DFT results

Calculations on Rb3YBr6 (rubidium yttrium bromide) [R-3] with HSE03 yield a lowest optical phonon at the zone centre (negative if imaginary) of 33.46 cm⁻¹.
Calculations on NbMo2 intermetallic [Fd-3m] with DFT (LDA) yield a volume of 16.5 Å³ per atom.
With revTPSS, we obtain for Ta3NbPd8 [C2/m] (remark: doubtful: it includes the strain energy of another functional's geometry) a formation energy of -0.46 eV per atom.
Calculations on Hg2Cd2Se3Te [P-4m2] with DFT-PBEsol yield a lowest optical phonon at the zone centre (negative if imaginary) of 17.24 cm⁻¹.
With DFT-PBEsol, we obtain for CdAlSiN3 [P21] (-3% (100) biaxial strain) an energy relative to the unstrained cell of 23.10 meV/atom and a mean in-plane stress, positive in tension of -10.90 GPa.
Calculations on BaHSCl [P63mc] with DFT-r2SCAN yield a volume of 26.4 Å³ per atom.
Calculations on Na2CdSnBr6 (sodium cadmium tin bromide) [R3] with DFT-r2SCAN yield a formation energy of -1.37 eV per atom.
Calculations on SrInClBr2 [P21/m] (-1.2% (001) biaxial strain) with DFT-PBEsol (remark: without LO-TO splitting) yield a highest zone-center phonon of 189 cm⁻¹.
Calculations on Ti3Mn2Fe intermetallic [P4/mmm] (+1.5% (001) biaxial strain) with PET-OMat-S (machine-learned potential) yield an energy relative to the unstrained cell of 5.833 meV/atom and a mean in-plane stress, positive in tension of 4.593 GPa.
Calculations on SrTiN2 (strontium titanium nitride) [I-42d] with PBEsol+DMFT yield a largest lasting moment of a d shell in the paramagnet of 0.058 μB and a largest instantaneous moment of a d shell of 1.383 μB.
With GFN1-xTB (tight binding), we obtain for Ge3Si6C [Cm] a transverse speed of sound in a polycrystal of 3.540 km/s and an elastic Debye temperature of 430.4 K.
With LAK, we obtain for BaPtGe3 [I4mm] a volume of 22.6 Å³ per atom. As measured, it has a volume of 21.31 Å³/atom (293 K, diffraction).
With rVV10, we obtain for VTeSe [P2/m] (remark: doubtful: the cell and its end members may not have kept one structure) an energy of mixing from VTe2 and VSe2 in the P-3m1 structure of 2.711 meV/atom.
Calculations on SrSnN2O8 [C2/m] with QSGW yield a calculated band gap of 6.59 eV.
With DFT-r2SCAN, we obtain for TiTaCu intermetallic [P4/nmm] (6 GPa) a lowest optical phonon at the zone centre (negative if imaginary) of 105.3 cm⁻¹.
Calculations on MoNiSi [Imma] with DFT-r2SCAN yield an electron-phonon coupling constant λ of 0.483 and an electrons' mean free path at 300 K of 3.815 nm.
Calculations on LiAg intermetallic [R-3m] with DFT-PBEsol yield a calculated band gap of 0.00 eV.
Calculations on SrBi2O4 [R-3m] with rVV10 yield a volume of 19.8 Å³ per atom.
With DFT (LDA), we obtain for SrC6 (strontium carbide) [R-3m] an elastic constant C33 of 128.0 GPa, an elastic constant C44 of 17.51 GPa and a Poisson's ratio (Hill average) of 0.242.
With DFT-r2SCAN, we obtain for BaSrMgAs2 (barium strontium magnesium arsenide) [Cmc21] a volume of 30.6 Å³ per atom.
With SevenNet-l3i5 (machine-learned potential), we obtain for AgTlSnF6 [P312] a formation energy of -2.11 eV per atom.
Calculations on MgGa3O [Pm-3m] with MACE-MPA-0 (machine-learned potential) yield a lowest optical phonon at the zone centre (negative if imaginary) of -46.97 cm⁻¹.
With mTASK, we obtain for Sc3AlO6 (scandium aluminum oxide) [P-3m1] a calculated band gap of 4.60 eV.
With TASK, we obtain for AlBP2 [P-4m2] (12 GPa) a calculated smallest direct gap of 1.118 eV.